ZrCoAs (space group F-43m), -1.2% biaxial strain in the (001) plane by PET-OMat-S (machine-learned potential) -> lowest ω_opt(Γ) (< 0 if imaginary) 206.8 cm⁻¹, lattice thermal conductivity (κxx + κyy + κzz)/3 at room temperature 20.03 W/(m·K), in-plane (⊥ c) lattice thermal conductivity at room temperature 20.14 W/(m·K), lattice thermal conductivity in the c direction at room temperature 19.81 W/(m·K), Tr(κL)/3 at room temperature with zero isotopic mass variance 20.66 W/(m·K)
MoPt2Au2 (space group P-3m1), -1% uniaxial strain along [1-100] by PBEsol (remark: without LO-TO splitting) -> ω_max(Γ) 230 cm⁻¹
AuCN (space group P6mm) by optB86b-vdW (remark: without LO-TO splitting) -> ω_max(Γ) 2247 cm⁻¹; vs measured: highest zone-centre phonon = 2236 cm⁻¹ (powder, infrared spectroscopy)
rhombohedral Se (space group R-3), at 2 GPa by HSE06+D3 -> lowest ω_opt(Γ) (< 0 if imaginary) 80.92 cm⁻¹
L12 TiAl3 (space group Pm-3m) by r2SCAN -> electronic density of states near the Fermi level (within about 0.2 eV) 0.558 states/eV per atom, mean Fermi velocity ⟨vF⟩ 5.277 10⁵ m/s, direction-averaged Drude plasma frequency 6.041 eV, direction-averaged ρλ 9.342 10⁻¹⁶ Ω m²
Sc₆Bi₂PS₃ (space group C2/m, monoclinic) by PBEsol -> electronic density of states near the Fermi level (within about 0.4 eV) 0.438 states/eV per atom
RbCsCaH₄ (space group I4mm, tetragonal) by PET-MAD-S 1.6 (machine-learned potential) -> average volume per atom 22 Å^3/atom
BaCuP (space group P63/mmc) by r2SCAN -> average volume per atom 23 Å^3/atom
1T-SiTe2 (space group P-3m1), -2% uniaxial strain along [11-20] by r²SCAN+D3(BJ) -> electronic density of states near the Fermi level (within about 0.2 eV) 0.384 states/eV per atom, mean Fermi velocity ⟨vF⟩ 5.328 10⁵ m/s, strain energy 1.742 meV/atom, axial stress under uniaxial loading (tensile positive) -1.169 GPa
Ge₁₁C (space group P3m1, trigonal) by HSEsol -> calculated VBM–CBM gap 0.0 eV
Mn₅Fe₃N₂ (space group I4/mmm, tetragonal) by PBEsol (remark: doubtful) -> magnetic moment per atom 0.5 μ_B/atom
HfZrMoCu (space group F4̄3m, cubic), on the lattice of HfZrMoIr by HSE06 -> electronic density of states near the Fermi level (within about 0.2 eV) 0.578 states/eV per atom, mean Fermi velocity ⟨vF⟩ 4.739 10⁵ m/s
SrWS4 (space group I41/a), on the lattice of CaWS4 by mBEEF -> calculated VBM–CBM gap 1.5 eV
Sc₃SnTe₂ (space group Immm, orthorhombic) by SCAN -> calculated VBM–CBM gap 0.0 eV
Rb2InBiBr6 (space group R3) by PET-MAD-S 1.6 (machine-learned potential) -> bulk modulus B0 14 GPa
Ta4NiAl (space group I422) by LDA -> average volume per atom 16 Å^3/atom
V₅Pd (space group Cmmm, orthorhombic), -1.5% uniaxial strain along [001] by r2SCAN -> first-shell V bond distance (max.) 3.098 Å, mean ε_trans 0.486 %
Ti₄WCu₃ (space group P4/mmm, tetragonal) by r2SCAN -> lowest ω_opt(Γ) (< 0 if imaginary) 73.07 cm⁻¹
ZrWSi (space group Ima2, orthorhombic) by r2SCAN -> electron-phonon resistivity at 300 K 46 μΩ-cm
L12 TiRh₃, -1.5% uniaxial strain along [001] by r2SCAN -> average volume per atom 14 Å^3/atom; vs measured: unstrained TiRh3 (Pm-3m): volume = 13.96 Å³/atom (diffraction)
Sc₃Ru₂Al (space group P4/mmm, tetragonal) by HSE06 -> electronic density of states near the Fermi level (within about 0.2 eV) 0.393 states/eV per atom, Hill shear modulus 66.35 GPa, Hill Young's modulus EH 168.6 GPa, C11 230.7 GPa, C12 70.03 GPa, C13 81.83 GPa
Hf₃STe₃Se₂ (space group P1, triclinic) by optB88-vdW -> electronic density of states near the Fermi level (within about 0.4 eV) 0.161 states/eV per atom
KHClI (space group Pm, monoclinic), at 8 GPa by r2SCAN -> static dielectric constant 9
Li₂TlAsI₆ (space group R3̄, rhombohedral), +2% uniaxial strain along [0001], other dimensions held by HSE06 -> calculated direct gap Eg,dir 2.785 eV